Calculated properties

revPBE run on ruthenium mercury silicide (Ru2HgSi) (space group P4/mmm, no. 123), uniaxial strain ε = +2.4% along [110] finished: DOS within ~0.2 eV of E_F = 1.070 states/eV per atom, Fermi-surface average of v_F = 3.102 10⁵ m/s
GGA-PBE run on InBAsSb (space group R3m, no. 160) finished: formation energy from the elements = 0.22 eV per atom
GFN1-xTB (tight binding) run on SiC (space group Cm, no. 8) finished: volume per atom = 11.5 Å³/atom [observed: SiC (24-layer polytype, R3m): volume = 10.37 Å³/atom (diffraction)]
GGA-PBE run on strontium tin silicide (SrSn2Si2) (space group P-3m1, no. 164), uniaxial strain ε = +1.5% along [0001] finished: ⟨ε_⊥⟩ = -0.286 %
GGA-PBEsol run on ordered W0.5Mo0.5S1.75Se0.25, ultrathin sheet finished: electron band mass = 0.41 m_0
rigid-ion Morse (force field) run on ordered Sn0.25Ge0.25Si0.5O2 (space group Imm2, no. 44), -2% biaxial strain parallel to (010) finished: volume per atom = 9.3 Å³/atom
WC run on ordered Ga0.5Al0.5N (space group P3m1, no. 156) finished: electron band mass = 0.24 m_0
PBE+D3(BJ) run on ordered In0.75Ga0.25Se0.75S0.25 (space group P3m1, no. 156), +1% biaxial strain parallel to (0001) finished: volume per atom = 27.8 Å³/atom
PW91 run on Pb2SeTe (space group R-3m) finished: computed minimum direct band gap = 0.639 eV [observed: PbSe0.5Te0.5 (alloy, Fm-3m): band gap = 0.3 eV (300 K, optical gap)]
SevenNet-l3i5 (machine-learned potential) run on AlIn3N4 (space group Pm-3m) finished: bulk modulus = 187 GPa
DFT-LDA run on InGaO3 (space group R-3), +3.6% biaxial strain in the (0001) plane finished: computed energy band gap = 1.18 eV [observed: unstrained InGaO3 (β-Ga2O3 type, C2/m): band gap = 3.3 eV (approximate)]
GGA-PBEsol run on ordered Sc0.75Ga0.25N (space group Cmmm, no. 65) finished: Voigt–Reuss–Hill shear modulus = 136.0 GPa, Hill Young's modulus E_H = 335.8 GPa, Hill-averaged Poisson ratio = 0.235, polycrystalline P-wave velocity = 8.855 km/s, polycrystalline transverse sound velocity = 5.213 km/s
WC run on TaAs (space group P-6m2) finished: volume per atom = 17.2 Å³/atom
r2SCAN+D3(BJ) run on rubidium gold selenide (Rb5AuSe3) (space group P-62m, no. 189), in the Rb5AgSe3 lattice (remark: doubtful) finished: hole effective mass (harmonic mean over directions) = 2.747 m_0
GGA-PBE run on TiNiAl2 intermetallic (space group Fm-3m, no. 225) finished: bulk modulus = 120 GPa
GGA-PBE run on La2SSe2 (space group P-6m2, no. 187), -1.5% biaxial strain in (10-10), no Poisson relaxation finished: lowest Γ-point phonon frequency excluding acoustic modes (imaginary reported as negative) = -65.38 cm⁻¹, average ε_∞ = 6.018, n_avg (long-wavelength limit, mean over directions) = 2.453
MACE-MPA-0 (machine-learned potential) run on tungsten tantalum oxide (WTa3O8) (space group Cmmm, no. 65) (remark: doubtful: it relaxed to a cell whose proportions differ from the given one's by over 8%) finished: lowest Γ-point phonon frequency excluding acoustic modes (imaginary reported as negative) = 45.67 cm⁻¹
GGA-PBEsol run on niobium phosphide (NbP) (space group I4_1md, no. 109) finished: bulk modulus = 203 GPa [observed: bulk modulus = 207 GPa (synchrotron XRD in a diamond anvil cell)]
PET-OMAD-S (machine-learned potential) run on MoReS2Te2 (space group Imm2, no. 44), +1.2% biaxial strain parallel to (001) finished: volume per atom = 21.6 Å³/atom
GGA-PBEsol run on gallium aluminum phosphide (GaAl5P6) (space group Cm, no. 8) finished: mean bond length between the P site and its 4 nearest neighbours = 2.367 Å
GGA-PBE run on Co7Zn3Ga4 intermetallic (space group R3, no. 146) finished: volume per atom = 12.4 Å³/atom
WC run on ordered Mg0.5Zn0.5O (space group R-3m, no. 166), +2% biaxial strain parallel to (0001) finished: electron band mass = 0.24 m_0
PBE+D3(BJ) run on WSSe (space group P-6m2) (remark: doubtful) finished: electron band mass = 0.44 m_0
GGA-PBE run on Ag5CuIn2 intermetallic (space group Pmm2, no. 25) finished: crystallographic density D_x = 9.465 g/cm^3, ⟨d_NN⟩ = 2.906 Å, lattice parameter a = 4.781 Å, unit cell dimension b = 5.901 Å, cell length c = 5.177 Å, mean bond length between the In site and its 12 nearest neighbours = 2.962 Å